Simulation summary

HSE06+D3 gives C8H6N2O2S4 (P-1) (at p = 1 GPa) a computed band gap of 1.8 eV.
DFT (r2SCAN) gives Pd3S (Cmcm) (-1% biaxial strain in the (010) plane) a computed band gap of 0.0 eV.
DFT-PBEsol gives Zr2GeAs3 (P-4m2) a computed band gap of 0.0 eV.
WC gives HfTa4W5 (P4/mmm) (+2.4% shear strain between [100] and [001]) a computed band gap of 0.0 eV.
HSE06@PBE gives Zn3SiGe2C3S3 (P31c) a computed band gap of 2.5 eV.
hybrid DFT (HSE06) predicts that HfVO4 (hafnium vanadium oxide) (C2/m) has a computed band gap of 3.0 eV.
GW (G0W0@r2SCAN) gives Rb2InBiBr6 (rubidium indium bismuth bromide) (Fm-3m) a computed band gap of 1.6 eV.
GW (G0W0@HSE06) predicts that Ga2AlN3 (gallium aluminum nitride) (P3m1) ((0001) in-plane biaxial strain of +1%) has a computed band gap of 4.3 eV. In experiments on Ga2AlN3 (alloy, P63mc), the band gap is 4.09 eV (film, photoluminescence peak).